Calculated properties

r²SCAN predicts that Li2MgCl4 [Cmmm] (on the lattice of Li2MgBr4) has a computed E_g of 6.11 eV.

rev-vdW-DF2 predicts that orthorhombic F1 Sc1 Se1 [Pmmn, orthorhombic] has a volume of 20.5 Å^3/atom.

WC predicts that trigonal Co1 Pd2 Si4 Ti2 [P-3m1, trigonal] has a DOS within ~0.2 eV of E_F of 0.591 states/eV per atom.

PBEsol gives tetragonal Cd2 Mn1 [P4/mmm, tetragonal] (remark: not the ground state) a B_0 of 62 GPa.

HSE06 predicts that tetragonal Cs1 H1 I2 [I4/mcm, tetragonal] (-1% [100] uniaxial strain) has a computed direct band gap of 4.831 eV, a hole effective mass (harmonic mean over directions) of 1.176 mₑ, an E_strain of 0.121 meV atom⁻¹ and an applied uniaxial stress (σ > 0 for tension) of -0.088 GPa.

r²SCAN gives tetragonal Fe6 Hf1 Ir1 [P4/mmm, tetragonal] a computed E_g of 0.00 eV.

Measurements on V2O3 (monoclinic, antiferromagnetic insulator, C2/c) find a band gap of 0.75 eV (single crystal, optical conductivity). mTASK predicts that corundum-type divanadium trioxide has a computed E_g of 0.00 eV.

r²SCAN predicts that monoclinic Cu2 Ta1 Ti4 W2 [C2/m, monoclinic] has a formation energy from the elements of 0.08 eV atom⁻¹.

evGW0@PBEsol predicts that trigonal Al3 B3 N3 P2 Sb1 [P31m, trigonal] (ε_biax = +0.75% in the (0001) plane) has a strong-absorption edge at α = 10 × 10⁴ cm⁻¹ of 3.321 eV, a reflectance R at λ = 589 nm of 24.00 %, a refractive index n (λ = 589 nm) of 2.920, an extinction coefficient at 589 nm of 0.053, a refractive index n (λ = 193 nm) of 2.461 and an extinction coefficient at 193 nm of 1.695.

MACE-MPA-0 (machine-learned potential) predicts that tetragonal Al1 Co2 Ti1 [P4/mmm, tetragonal] has a volume of 12.5 Å^3/atom.

PBEsol predicts that GdNbS4 [C2/c] has a highest spin moment of any atom of 6.772 Bohr magnetons.

GLLB-SC gives diboron trioxide-I (remark: doubtful: the k-points may have missed a band edge, or a crossing of bands) an average electron effective mass of 1.78 mₑ.